DFT results

[PBEsol] InGa₂AlAs₄ (space group Pmm2, orthorhombic): lowest Γ-point phonon frequency excluding acoustic modes (imaginary reported as negative) = 51.90 1/cm, κ_l,avg (300 K) = 17.23 W m⁻¹ K⁻¹, average lattice thermal conductivity of the isotopically pure crystal at 300 K = 17.35 W m⁻¹ K⁻¹
[PBEsol] HfTiMnCo (space group P4mm, tetragonal): lowest Γ-point phonon frequency excluding acoustic modes (imaginary reported as negative) = 106.6 1/cm
[r2SCAN] In5AlN3P3 (space group P3m1), +3.6% shear strain between [0001] and [1-100]: lowest Γ-point phonon frequency excluding acoustic modes (imaginary reported as negative) = 35.46 1/cm
[PET-OMat-S (machine-learned potential)] TiV4Mo3 (space group P4/mmm): lowest Γ-point phonon frequency excluding acoustic modes (imaginary reported as negative) = 127.0 1/cm
[r2SCAN] Al₃P₂As (space group P-4m2, tetragonal), at 1 GPa: lowest Γ-point phonon frequency excluding acoustic modes (imaginary reported as negative) = 81.26 1/cm, κ_l,avg (300 K) = 49.97 W m⁻¹ K⁻¹, κ_lat ⊥ c at 300 K = 59.39 W m⁻¹ K⁻¹, κ_ph ∥ c at 300 K = 31.12 W m⁻¹ K⁻¹, average lattice thermal conductivity of the isotopically pure crystal at 300 K = 49.97 W m⁻¹ K⁻¹
[PBEsol] h-BN-type MgO, at 4 GPa: lowest Γ-point phonon frequency excluding acoustic modes (imaginary reported as negative) = 293.8 1/cm, κ_l,avg (300 K) = 85.44 W m⁻¹ K⁻¹, κ_lat ⊥ c at 300 K = 60.76 W m⁻¹ K⁻¹, κ_ph ∥ c at 300 K = 134.8 W m⁻¹ K⁻¹, average lattice thermal conductivity of the isotopically pure crystal at 300 K = 92.62 W m⁻¹ K⁻¹; vs experiment: MgO (Fm-3m) at ambient pressure: thermal conductivity 37.7 W/(m K) (298 K), thermal conductivity 53 W/(m K) (300 K, time-domain thermoreflectance)
[PBEsol] CaMg₃Se₄ (space group Cm, monoclinic), -2.4% uniaxial strain along [010]: lowest Γ-point phonon frequency excluding acoustic modes (imaginary reported as negative) = 31.90 1/cm, mean high-frequency relative permittivity = 4.639, direction-averaged n(0) = 2.154
[PBEsol] HfScCu (space group P4/mmm, tetragonal): lowest Γ-point phonon frequency excluding acoustic modes (imaginary reported as negative) = 55.46 1/cm
[PBEsol] CsK₂OCl (space group P4/mbm, tetragonal): lowest Γ-point phonon frequency excluding acoustic modes (imaginary reported as negative) = 23.05 1/cm
[PBEsol] Ti₄ZnC₂P (space group P-6m2, hexagonal): lowest Γ-point phonon frequency excluding acoustic modes (imaginary reported as negative) = 103.3 1/cm, phonon contribution to the basal-plane electrical resistivity at 300 K = 34.30 uOhm cm, e-ph resistivity at 300 K (I ∥ c) = 198.6 uOhm cm, λ_ep = 0.754, electron mean free path λ (300 K) = 2.918 nm
[optB88-vdW] In2ZrF6 (space group P-3m1), -1.2% biaxial strain in the (0001) plane: lowest Γ-point phonon frequency excluding acoustic modes (imaginary reported as negative) = -38.36 1/cm
[PET-MAD-S 1.6 (machine-learned potential)] CdGa₂SnAs₄ (space group I-42m, tetragonal): lowest Γ-point phonon frequency excluding acoustic modes (imaginary reported as negative) = 61.09 1/cm, κ_l,avg (300 K) = 11.75 W m⁻¹ K⁻¹, κ_lat ⊥ c at 300 K = 12.13 W m⁻¹ K⁻¹, κ_ph ∥ c at 300 K = 10.99 W m⁻¹ K⁻¹, average lattice thermal conductivity of the isotopically pure crystal at 300 K = 11.97 W m⁻¹ K⁻¹
[r2SCAN] MgZn₃S₂Se₂ (space group R3m, rhombohedral), -1% uniaxial strain along [0001]: lowest Γ-point phonon frequency excluding acoustic modes (imaginary reported as negative) = 45.77 1/cm, mean high-frequency relative permittivity = 5.367, direction-averaged n(0) = 2.317, birefringence Δn (n_e − n_o) = -0.022
[PET-MAD-S 1.6 (machine-learned potential)] Cu2In2Sn (space group P-3m1): lowest Γ-point phonon frequency excluding acoustic modes (imaginary reported as negative) = 69.42 1/cm
[PET-OMAD-S+D3(BJ) (machine-learned potential)] ScSbSe₃ (space group P2₁/m, monoclinic), +2% uniaxial strain along [100], other dimensions held: lowest Γ-point phonon frequency excluding acoustic modes (imaginary reported as negative) = 51.22 1/cm
[PBEsol] Ti₂AlN MAX phase: lowest Γ-point phonon frequency excluding acoustic modes (imaginary reported as negative) = 106.0 1/cm
[PET-OMat-S (machine-learned potential)] ReNbB₂ (space group Amm2, orthorhombic): lowest Γ-point phonon frequency excluding acoustic modes (imaginary reported as negative) = 171.4 1/cm
[PET-MAD-S 1.6 (machine-learned potential)] GaAlBP₃ (space group Imm2, orthorhombic): lowest Γ-point phonon frequency excluding acoustic modes (imaginary reported as negative) = 121.8 1/cm, κ_l,avg (300 K) = 43.92 W m⁻¹ K⁻¹, average lattice thermal conductivity of the isotopically pure crystal at 300 K = 45.75 W m⁻¹ K⁻¹
[LDA] Ti2Ag (space group I4/mmm), -1% uniaxial strain along [100]: lowest Γ-point phonon frequency excluding acoustic modes (imaginary reported as negative) = 130.0 1/cm
[MACE-MPA-0 (machine-learned potential)] PbSi₇C₂Ge₆ (space group Imm2, orthorhombic): lowest Γ-point phonon frequency excluding acoustic modes (imaginary reported as negative) = 36.14 1/cm
[optPBE-vdW] infinite-layer SrCuO2 (space group P4/mmm): lowest Γ-point phonon frequency excluding acoustic modes (imaginary reported as negative) = 140.2 1/cm
[MACE-MPA-0 (machine-learned potential)] TiMnRhGe (space group F-43m, cubic), -1.6% biaxial strain in the (001) plane: lowest Γ-point phonon frequency excluding acoustic modes (imaginary reported as negative) = 177.5 1/cm
[rVV10] 1T-VSe₂ (space group P-3m1, trigonal), +1.6% biaxial strain in the (0001) plane: lowest Γ-point phonon frequency excluding acoustic modes (imaginary reported as negative) = 131.6 1/cm
[HSE06] SrCaAu₂Ga₂ (space group P-3m1, trigonal), +0.75% uniaxial strain along [1-100]: lowest Γ-point phonon frequency excluding acoustic modes (imaginary reported as negative) = 58.19 1/cm
[PBEsol] TaTiNi2Ge4 (space group P4mm), at 10 GPa: lowest Γ-point phonon frequency excluding acoustic modes (imaginary reported as negative) = 111.2 1/cm
[PBEsol] ordered Ge₁.₅Sn₁.₅C (space group Cm, monoclinic): lowest Γ-point phonon frequency excluding acoustic modes (imaginary reported as negative) = 36.78 1/cm
[HSE06] In₂C₃N₆ (space group C2/m, monoclinic), +1.5% uniaxial strain along [100]: lowest Γ-point phonon frequency excluding acoustic modes (imaginary reported as negative) = -45.12 1/cm
[r2SCAN] FrCs4HBr4 (space group I4/m), +1.5% uniaxial strain along [100]: lowest Γ-point phonon frequency excluding acoustic modes (imaginary reported as negative) = 12.03 1/cm
[r2SCAN] ScAgCuGa (space group F-43m, cubic): lowest Γ-point phonon frequency excluding acoustic modes (imaginary reported as negative) = 106.4 1/cm
[r2SCAN] Nb₃Ge₅As (space group C2, monoclinic): lowest Γ-point phonon frequency excluding acoustic modes (imaginary reported as negative) = 109.5 1/cm
[r2SCAN] WV₂C₂ (space group R-3m, rhombohedral), on the lattice of TiV2C2: lowest Γ-point phonon frequency excluding acoustic modes (imaginary reported as negative) = 164.3 1/cm
[PBEsol] TaFe4Pd (space group F-43m): lowest Γ-point phonon frequency excluding acoustic modes (imaginary reported as negative) = 148.0 1/cm